DFT results

Formula	Space group	Case	Functional	Remark	Result	measured
cubic Laves phase HfFe2	-	-	DFT-PBE	-	D(E) averaged from about 0.4 eV below to about 0.4 eV above EF 0.808 states/eV per atom; spin polarization near EF -9.17 %; maximum local spin moment 1.875 Bohr magnetons	-
monoclinic Li4Au2GaAs (lithium gold gallium arsenide)	No. 8	-	DFT-PBEsol	-	D(E) averaged from about 0.4 eV below to about 0.4 eV above EF 0.234 states/eV per atom	-
tetragonal titanium aluminide (TiAl)	No. 129	(100)-oriented surface, film thickness 8.4 Å	DFT (r2SCAN)	-	work function 3.81 eV	-
rhombohedral potassium metaantimonate (KSbO3)	No. 148	(11-20)-oriented surface, film thickness 8.2 Å	DFT-PBEsol	-	electron affinity χ 3.88 eV	-
Li2TiSiO5	P4/nmm	neutral Li-on-Ti antisite, 36-atom cell, from the pure elements	MACE-MPA-0 (machine-learned potential)	-	E_f 9.49 eV	-
cubic Cd2ZrO4 (cadmium zirconium oxide)	No. 227	neutral vacant Zr site, 28 atoms/cell	DFT-PBE	-	total magnetization of the cell 4.001 Bohr magnetons; maximum local spin moment 0.644 Bohr magnetons	-
(11-20)-oriented rhombohedral GaAlPSb surface	No. 160	film thickness 4.1 Å	DFT-PBEsol	-	ionization energy 5.41 eV	-
tetragonal Pb2SeTe	No. 123	-	DFT-PBEsol	-	calculated VBM–CBM gap 0.00 eV	PbSe0.5Te0.5 (alloy, Fm-3m): band gap 0.3 eV (300 K, optical gap)
Ti2Mo2CN	I-4m2	(100) surface, 4.2 Å film	vdW-DF-C09	-	work function 3.59 eV	-
tetragonal zinc aluminum selenide (ZnAl2Se4)	No. 82	-	DFT-PBEsol	-	a-axis length 5.516 Å; c 10.83 Å; theoretical density 4.387 g/cc; mean NN distance 2.412 Å; average distance from Al to its 4 nearest neighbors 2.405 Å	a = 5.503, c = 10.9 Å (defect chalcopyrite, 298 K), density 4.37 g/cm³ (chalcopyrite type)
delta-AuSn	P63/mmc	Cd substituting for Sn, 1 in 16	DFT-PBE	-	D(E) averaged from about 0.4 eV below to about 0.4 eV above EF 0.345 states/eV per atom	-
tetragonal RuPd2NiGe2 (ruthenium palladium nickel germanide)	No. 115	(001)-oriented surface, film thickness 6.5 Å	DFT (r2SCAN)	-	D(E) averaged from about 0.2 eV below to about 0.2 eV above EF 1.058 states/eV per atom	-
(010)-oriented orthorhombic TiGeO4 surface	No. 65	film thickness 9.6 Å	PBE0	-	calculated VBM–CBM gap 3.10 eV	-
cubic Sc6TiAlN8 (scandium titanium aluminum nitride)	No. 225	-	DFT-PBEsol	-	D(E) averaged from about 0.4 eV below to about 0.4 eV above EF 0.129 states/eV per atom; enthalpy of mixing ΔH_mix from the Pm-3m end members Sc3AlN4 and Sc3TiN4 11.27 meV per atom	-
β-lithium aluminide	-	-	DFT-PBE	-	a-axis length 6.366 Å; theoretical density 1.747 g/cc; mean NN distance 2.757 Å; smallest interatomic separation 2.757 Å	a = 6.37 Å (δ, cubic), density 1.725 g/cm³ (δ, cubic)
orthorhombic ScNbH2 (scandium niobium hydride)	No. 47	neutral native H interstitial, 32-atom supercell, referenced to the pure elements	DFT-PBE	-	E_f -0.58 eV	-
monoclinic HfTiS4 (hafnium titanium sulfide)	No. 10	-	optB88-vdW	doubtful: the gap is so narrow that the bands may be crossed or inverted	calculated VBM–CBM gap 0.13 eV	-
Ca9Sn2GeO3	P-3m1	-	SevenNet-l3i5 (machine-learned potential)	-	B0 58 GPa	-
monoclinic HfTiAs2Br2	No. 6	-	rVV10	-	hole effective mass (harmonic mean over directions) 1.413 m₀	-
TaNbN2	P-6	-	revTPSS	-	D(E) averaged from about 0.4 eV below to about 0.4 eV above EF 0.133 states/eV per atom	-
B2CS	R3m	neutral S-on-C antisite, 28-atom cell, from the pure elements	BLYP	doubtful: it includes the strain energy of another functional's geometry	E_f 3.10 eV	-
monoclinic TaNb3P4 (tantalum niobium phosphide)	No. 5	-	DFT-PBE	-	average volume per atom 16.0 Å³/atom	-
rhombohedral Mg4SiGe	No. 166	-	PET-OMat-S (machine-learned potential)	-	average volume per atom 21.7 Å³/atom	-
Ta2Se3S2	C2/m	-	PBE+D3(BJ)	-	formation energy from the elements -0.71 eV per atom	-